Q: What does r2SCAN+D4 give for RbLi2H3 [Immm] (remark: doubtful)?
A: The mean electron mass is 0.50 m_e.

Q: What does PET-OMat-S (machine-learned potential) give for ZrMo2C [P63/mmc]?
A: The volume is 15.2 Å³/atom.

Q: What does DFT (PBEsol) give for CsI2 [C2/m]?
A: The mean distance from the I site to its first shell of neighbours is 3.050 Å.

Task: estimate the DFT (LDA) result for Hf3Se4Te2 [C2/m].
Answer: density of states within about 0.4 eV of the Fermi level 0.203 states/eV per atom

Task: estimate the DFT (PBEsol) result for Sn2Si3Se6 [C2] (remark: without LO-TO splitting).
Answer: top optical phonon 295 cm-1

Q: What does r2SCAN+D3(BJ)-ATM give for Ba2Lu2O5 [Ima2]?
A: The energy of formation is -3.41 eV/atom.

Q: What does DFT (r2SCAN) give for D03 triiron silicide ([001] axis strained by -2.4%, remaining dimensions unchanged) (remark: without LO-TO splitting)?
A: The top optical phonon is 362 cm-1.

Q: What does rVV10 give for Sn3SeS5 [P3m1]?
A: The elastic constant C13 is 17.25 GPa, the elastic constant C33 is 32.66 GPa, the elastic constant C44 is 9.92 GPa and the Poisson's ratio (Hill average) is 0.266.

Q: What does hybrid DFT (HSE06) give for MgZnO2 [C2/m]?
A: The theoretical smallest direct gap is 4.263 eV.
In the lab, MgZnO2 (alloy, P63mc) shows a band gap of 4.5 eV (film).

Task: estimate the DFT (PBEsol) result for Ga4P3As [P3m1] (-1% biaxial strain in the (11-20) plane).
Answer: volume 20.4 Å³/atom

Task: estimate the hybrid DFT (HSE06) result for ordered Ge0.5Si0.5C [R3m] (at 10 GPa).
Answer: theoretical band gap 1.02 eV

Q: What does AM05 give for YCu2GeSi [I4mm]?
A: The lowest optical phonon at the zone centre (negative if imaginary) is 91.37 cm⁻¹.

Task: estimate the DFT (PBEsol) result for Al5C3N [P63mc] (-0.5% uniaxial strain parallel to [11-20]).
Answer: theoretical smallest direct gap 1.480 eV

Task: estimate the DFT (r2SCAN) result for K2PbHfTe4 [P2/m] (at 1.5 GPa) (remark: without LO-TO splitting).
Answer: top optical phonon 167 cm-1

Task: estimate the DFT (PBEsol) result for Ca4PBr5 [C2/m].
Answer: mean electron mass 0.52 m_e

Task: estimate the PET-OMAD-S+D3(BJ) (machine-learned potential) result for YAgTiS4 [Imma].
Answer: energy of formation -1.42 eV/atom